DFT results

Compound; Symmetry; System; Theory; Remark; Result; measured
aluminum-doped GeO₂ containing 45 mol% SnO₂, with a dopant concentration of 10^15.6 cm⁻³, after growth in 10^0 bar of hydrogen at 700 °C and anion share 1 followed by annealing at 700 °C; -; -; VASP (PBEsol with hybrid band edges); hydrogen from H2 or its compound with the anion, whichever gives it the lower chemical potential; thermal ionisation energy of the acceptor 0.632 eV; -
(110)-oriented BaAl₄ surface; I4/mmm, no. 139; -; DFT (PBE); -; vacuum work function 3.46 eV; -
ordered Sn₀.₅Ge₀.₅S₂; C2/m, no. 12; -; hybrid DFT (HSE06); -; calculated direct band gap 1.94 eV; -
LiNbO3-type ZnSnO3; R3c; -; G₀W₀@r2SCAN; -; calculated Eg^G₀W₀ 3.57 eV; band gap 3.4 eV
Si: silicon with 3 Si added, structure 8e9534; -; -; our DFT code (PBEsol); -; E − E_initial 0.02 eV; -
Cs2GaF5; I4mm; -; DFT (r2SCAN); -; calculated direct band gap 6.37 eV; -
Ta₂AlB₆; P6/mmm, no. 191; H at an interstitial site; DFT (r2SCAN); -; "binding energy for single-H insertion -2.23 eV; ΔV on adding one H atom 5.7 Å³; ΔM_tot of the cell on adding one H atom 0.00 Bohr magnetons"; -
ScTcRuSb; F-43m, no. 216; -; DFT (r2SCAN); -; atomic volume 16.3 Å³ per atom; -
yttrium trifluoride; P-3c1, no. 165; -; hybrid DFT (HSE06); -; calculated direct band gap 10.02 eV; -
NpCdPb₂; P4/mmm, no. 123; -; DFT (r2SCAN); -; "maximum atomic magnetic moment μ_max 3.98 Bohr magnetons; μ_0M_s 0.00 T; magnitude of the spin polarization at the Fermi level 0.0 %; ferromagnetic stabilization energy relative to the lowest competing magnetic order -71.5 meV per magnetic atom"; -
Na₂CaCl₄; Pbam, no. 55; -; r2SCAN+rVV10; -; "mass per unit volume 2.24 g/cm^3; energy above the convex hull of competing phases 16 meV/atom; atomization energy per atom 3.80 eV per atom"; -
Y₂Ru₂Al; Cmmm, no. 65; -; DFT (r2SCAN); -; atomic volume 21.1 Å³ per atom; -
BiIrTe; P2₁/c, no. 14; -; r2SCAN+rVV10; -; atomic volume 24.3 Å³ per atom; -
magnesium gallate; R3m, no. 160; -; evGW0 from r2SCAN; -; minimum vertical QP gap in eigenvalue-only self-consistent GW with fixed W (evGW0) 5.54 eV; -
SrCa3O4; Pm-3m; -; DFT (r2SCAN); -; atomic volume 14.7 Å³ per atom; -
AcPdGa₃; Cmcm, no. 63; -; DFT (r2SCAN); -; formation energy per atom -0.78 eV per atom; -
Mg2PoTe; R-3m; -; r2SCAN+rVV10; -; formation energy per atom -0.84 eV per atom; -
GaSb with 35% AlSb, doped with 10^18.5 cm⁻³ Mg, grown at 520 °C with anion share 0.5; -; -; VASP (PBEsol); in holes, at the solubility limit; log10 of the doping limit in cm⁻³ 19.44; -
Hf2CN; P4/mmm; -; DFT (r2SCAN); -; atomic volume 12.0 Å³ per atom; -
(010)-oriented InGaS₃ surface; Cmc2₁, no. 36; -; r2SCAN+rVV10; -; ionization potential 7.05 eV; -
Ir/Re/Ru(0001) under +1.5% strain at 150 °C and 100 Pa; -; -; our DFT code (PBE); -; "E_exch with layer 2 (minimum) 0.88 eV; O + H activation energy Ea 0.95 eV; log10(cleaning time/s) 0.69"; -
hexagonal barium bromide; P-62m, no. 189; -; hybrid DFT (HSE06); -; calculated band-gap energy 4.93 eV; -
Ba₂ZnCl₆; P2₁/c, no. 14; -; a hybrid's calculation of manganese's light (HSE06 ΔSCF on r2SCAN+U's structure, scaled to measurement); -; photon energy of Mn(II) emission 1.71 eV; -
CuPtSbS2; Cmc21; -; DFT (r2SCAN); -; net magnetization 0.00 μB per atom; -